Calculated properties

compound	symmetry	case	theory	volume [Å3/atom]	experimental value
Te	Pm-3m	-2% uniaxial strain along [110]	r2SCAN meta-GGA	32.3	unstrained Te (P3121): volume 33.99 Å³/atom (diffraction)
TaNbO5	Immm	at 4.5 GPa	AM05	13.5	-